* TiTaNb₂Ru₈ in R3m: DFT-PBEsol calculated band gap E_g 0.00 eV
* Rb₄PCl in P-6m2: DFT-PBE (remark: without LO-TO splitting) top zone-centre optical mode 152 cm-1
* InGaAlN₃ in P3m1, +2.4% [0001] uniaxial strain: GLLB-SC calculated band gap E_g 1.55 eV
* SrCaZr2O6 in Fm-3m: DFT-PBEsol electron effective mass 0.49 mₑ
* B1 SiC: DFT (r2SCAN) compression modulus 263 GPa; vs lab value: SiC (β (cubic), F-43m): bulk modulus 224 GPa
* NiFe in Imma: DFT-PBEsol magnetic moment per atom 1.61 μB per atom; vs lab value: NiFe (alloy, Fm-3m): saturation moment per atom 1.64 μB (magnetic induction)
* Mg₄Se₃Te in P3m1, +1.6% [1-100] uniaxial strain: DFT-PBEsol (remark: without LO-TO splitting) top zone-centre optical mode 314 cm-1
* Li2SrSnS4 in I-42m, at 3 GPa: DFT-PBEsol (remark: without LO-TO splitting) top zone-centre optical mode 414 cm-1